Computed values

BaPdAl2O5 (Pc, no. 7) by r²SCAN -> mean atomic volume 14.5 Å³ per atom
BiRu2O5 (Pnma, no. 62) by r2SCAN+rVV10 -> mean atomic volume 11.5 Å³ per atom
YAl3N4 (Cmc21, no. 36) by r²SCAN -> mean atomic volume 11.3 Å³ per atom
NiFe2O4 (Pmma) by r2SCAN+U -> mean atomic volume 10.5 Å³ per atom
NiTaO4 (I41md, no. 109) by r2SCAN+U -> mean atomic volume 10.7 Å³ per atom
MoTe (P63/m, no. 176) by r2SCAN+rVV10 -> mean atomic volume 26.3 Å³ per atom
TmWO3(PO4) (P21/c, no. 14) by r2SCAN+rVV10 -> mean atomic volume 12.6 Å³ per atom
LaMoO3 (Pnma, no. 62) by r2SCAN+U -> mean atomic volume 13.5 Å³ per atom
La3Si3Sb (Cmcm) by r²SCAN -> mean atomic volume 27.0 Å³ per atom
SrCoSb2S5 (P4/mbm, no. 127) by r²SCAN -> mean atomic volume 23.1 Å³ per atom
Mg3ScAlN4 (R-3m, no. 166) by r²SCAN -> mean atomic volume 11.7 Å³ per atom
magnesium selenide (MgSe) (P42/mmc, no. 131) by r²SCAN -> mean atomic volume 25.7 Å³ per atom
Sr2In3N2 (I4/mmm) by r²SCAN -> mean atomic volume 21.5 Å³ per atom
ZrNbWN5 (Cmc21, no. 36) by r²SCAN -> mean atomic volume 13.1 Å³ per atom
chalcopyrite lithium indium diselenide by r2SCAN+rVV10 -> mean atomic volume 25.8 Å³ per atom
Pt2Al3Si (Pn-3m) by r²SCAN -> mean atomic volume 16.7 Å³ per atom
TiV6Ga (F4132, no. 210) by r²SCAN -> mean atomic volume 14.0 Å³ per atom
BiSb2Se5 (C2/m, no. 12) by r2SCAN+rVV10 -> mean atomic volume 27.9 Å³ per atom
KFe2Ge3O8(OH)3 (P63/m, no. 176) by r2SCAN+U -> mean atomic volume 9.7 Å³ per atom
V7O8 (I-42m, no. 121) by r²SCAN -> mean atomic volume 9.9 Å³ per atom
Sr2ZnSiS5 (Pbca, no. 61) by r²SCAN -> mean atomic volume 23.7 Å³ per atom
Ti4ZnN2 (Cmcm, no. 63) by r²SCAN -> mean atomic volume 12.3 Å³ per atom
LaIrSi (P213, no. 198) by r²SCAN -> mean atomic volume 21.9 Å³ per atom; vs measured: volume = 21.47 Å³/atom (diffraction)
La2Ge (I4/mmm, no. 139) by r²SCAN -> mean atomic volume 30.5 Å³ per atom